## K2AgP [Cmcm]
DD-r2SCANH with spin-orbit coupling results
bandgap difference (lowest direct − fundamental, DD-r2SCANH): 0.11 eV

## alpha-Ga4GeO8
HSE06 results
average volume per atom: 11 Å³/atom
measured: volume = 10.84 Å³/atom (diffraction)

## CdAs2 [I4122, #98], carriers: holes
a model fitted to full electron-phonon transport (PBEsol, on bands fitted to HSE06's, with spin-orbit coupling) results
optimised power factor S²σ for hole doping (directional mean, model calibrated on full matrix elements): 15 μW/(cm K²)

## Na2Zr(OH)6 [R3, #146]
r2SCAN+rVV10 results
volumetric mass density: 2.85 g/cm3
decomposition energy ΔEd (compound minus competing phases): 15 meV atom⁻¹
energy of cohesion: 4.41 eV per atom